First-principles data

At the DFT (PBEsol) level, BaAg2HfS4 (I222) (remark: doubtful) shows a static dielectric constant ε_0 of 14.4.
At the DFT (PBEsol) level, monoclinic CsRbH₄N₂ (Pm, no. 6) (under biaxial strain of -1.5% in the (001) plane) shows a static dielectric constant ε_0 of 18.6.
At the DFT (r2SCAN) level, monoclinic Li₃GaP₂O₈ (C2/m, no. 12) shows a static dielectric constant ε_0 of 11.6.
At the r²SCAN+D4 level, tetragonal Li₂RbPSe₄ (I4̄2m, no. 121) shows a static dielectric constant ε_0 of 7.3.
At the DFT (PBEsol) level, monoclinic CaGeTe₂ (C2/m, no. 12) shows a static dielectric constant ε_0 of 40.7.
According to r²SCAN+D3(BJ), rhombohedral SrBi₂ZrO₆ (R3, no. 146) (external pressure of 4 GPa) has a static dielectric constant ε_0 of 33.8.
At the DFT (PBEsol) level, LaSi2NbO8 (I-4m2) shows a static dielectric constant ε_0 of 17.6.
As measured, unstrained SiO2 (amorphous, fused quartz) has a static permittivity of 3.9 (at 1 MHz). At the DFT (r2SCAN) level, moganite (silicon(IV) oxide) (under biaxial strain of +3% in the (100) plane) shows a static dielectric constant ε_0 of 4.2.
According to DFT (PBEsol), cubic LiAg₃TiSe₄ (P4̄3m, no. 215) has a static dielectric constant ε_0 of 11.4.
According to DFT (PBEsol), monoclinic LaBiO₂Se (P2₁/m, no. 11) (uniaxial ε_[001] = +3%, ε_⊥ = 0) has a static dielectric constant ε_0 of 36.1.
According to DFT (r2SCAN), monoclinic SrScTe₃ (C2/m, no. 12) has a static dielectric constant ε_0 of 15.5.
According to DFT (PBEsol), tetragonal Ba₂BeN₂ (I4/mmm, no. 139) (remark: doubtful) has a static dielectric constant ε_0 of 45.3.
In the lab, unstrained ZnV2O6 (C2/m) shows a static permittivity of 14.6 (polycrystal, microwave dielectric measurement). At the DFT (r2SCAN) level, orthorhombic zinc metavanadate (Amm2, no. 38) ((001)-plane biaxial strain: +2%, cell clamped out of plane) shows a static dielectric constant ε_0 of 16.7.
At the DFT (PBEsol) level, tetragonal SrCaO₂ (I4₁/amd, no. 141) (under uniaxial strain of -1.5% in the [110] direction) shows a static dielectric constant ε_0 of 22.2.
At the DFT (r2SCAN) level, monoclinic ScBiO₃ (Cc, no. 9) ((100)-plane biaxial strain: +3%, cell clamped out of plane) shows a static dielectric constant ε_0 of 32.3.
At the r²SCAN+D3(BJ) level, cubic gallium orthotantalate (F4̄3m, no. 216) shows a static dielectric constant ε_0 of 3.8.
In experiments on unstrained ZnS (F-43m), the static permittivity is 8.9 (300 K, oscillator fit to infrared reflectivity). According to DFT (r2SCAN), 10H-ZnS (P63mc) (+0.75% biaxial strain in the (11-20) plane) has a static dielectric constant ε_0 of 8.6.
At the DFT (r2SCAN) level, rhombohedral KScSe₂ (R3m, no. 160) shows a static dielectric constant ε_0 of 13.6.
At the DFT (r2SCAN) level, monoclinic Ir₂SbAsSe₂ (P2₁, no. 4) shows a static dielectric constant ε_0 of 19.9.
Experiment gives unstrained Sc2O3 (bixbyite, Ia-3) a static permittivity of 14. According to DFT (PBEsol), B-type scandium sesquioxide (C2/m, no. 12) (under uniaxial strain of +1.5% in the [001] direction) has a static dielectric constant ε_0 of 25.1.
According to DFT (r2SCAN), monoclinic Li₂LaYSe₄ (P2/m, no. 10) has a static dielectric constant ε_0 of 23.5.
At the DFT (PBEsol) level, Mg3Hg3Se2S4 (Cm) (remark: doubtful) shows a static dielectric constant ε_0 of 12.0.
According to DFT (PBEsol), tetragonal Mg₂AgAlSe₄ (I4̄2m, no. 121) (under biaxial strain of +0.8% in the (001) plane) has a static dielectric constant ε_0 of 8.2.
According to r²SCAN+D3(BJ), tetragonal LiBSe₂ (I4̄2d, no. 122) (external pressure of 4.5 GPa) has a static dielectric constant ε_0 of 7.6.
At the DFT (r2SCAN) level, tetragonal Mg₂CdZnO₄ (I4̄2m, no. 121) (under biaxial strain of +2.4% in the (001) plane) shows a static dielectric constant ε_0 of 7.5.
At the DFT (r2SCAN) level, trigonal Sr₂PdPtO₆ (P312, no. 149) shows a static dielectric constant ε_0 of 10.0.
At the DFT (PBEsol) level, rhombohedral AuGeAs (R3m, no. 160) (remark: doubtful) shows a static dielectric constant ε_0 of 15.0.
According to DFT (r2SCAN), rhombohedral Ba₃ZnO₄ (R3̄c, no. 167) has a static dielectric constant ε_0 of 22.9.
According to DFT (r2SCAN), tetragonal Mg₅Se₂Te₃ (I4̄m2, no. 119) has a static dielectric constant ε_0 of 7.2.
At the DFT (PBEsol) level, trigonal HgZn₅S₅Se (P3m1, no. 156) (remark: doubtful) shows a static dielectric constant ε_0 of 10.8.
According to DFT (PBEsol), orthorhombic Al₄HfTiO₁₀ (Amm2, no. 38) (remark: doubtful: two programs disagree under PBEsol) has a static dielectric constant ε_0 of 15.8.
According to DFT (r2SCAN), monoclinic Ba₃SrHf₂Se₈ (C2, no. 5) has a static dielectric constant ε_0 of 10.1.